Within HSE06, diamond-cubic Ge in Fd-3m is found to have a calculated minimum direct band gap of 0.298 eV.
trigonal ZnSiN2 (zinc silicon nitride) in P3m1, No. 156 (biaxial ε∥ = -1.2%, (0001) plane) was studied in AM05, where its calculated minimum direct band gap equals 0.814 eV.
LiSbO3 in R-3 (on the lattice of LiBiO3) was studied in HSE06@PBE, where its calculated minimum direct band gap equals 3.952 eV.
Within HSE06@PBE, LiNbO3 in C2/m (-1.6% uniaxial strain along [010]) is found to have a calculated minimum direct band gap of 5.605 eV. Experiment gives unstrained LiNbO3 (R3c) a smallest direct gap of 3.8 eV (single crystal, optical absorption).
orthorhombic Si2GeO6 in C222, No. 21 (biaxial ε∥ = +1%, (001) plane) was studied in HSE06@PBE, where its calculated minimum direct band gap equals 6.709 eV.
Within r2SCAN, ZrHfSiO6 in P2 (at 0.5 GPa) is found to have a calculated minimum direct band gap of 5.361 eV.
Within WC, monoclinic YGa2AlAs4 in Pm, No. 6 is found to have a calculated minimum direct band gap of 0.757 eV.
rhombohedral NaOH (sodium hydroxide) in R3m, No. 160 was studied in PBEsol, where its calculated minimum direct band gap equals 3.403 eV.
HfZrSnO6 in P3m1 (at 7.5 GPa) was studied in LAK, where its calculated minimum direct band gap equals 3.907 eV.
tetragonal K3VO4 (potassium orthovanadate) in I-42m, No. 121 was studied in HSE06+D3(BJ), where its calculated minimum direct band gap equals 5.256 eV.
rutile magnesium fluoride in P42/mnm, No. 136 (P = 10 GPa) was studied in PW91, where its calculated minimum direct band gap equals 7.794 eV. As measured, MgF2 (P42/mnm) at ambient pressure has a band gap of 12.4 eV (reflectance).
CsSnClI2 in P4/mmm was studied in r2SCAN, where its calculated minimum direct band gap equals 0.613 eV.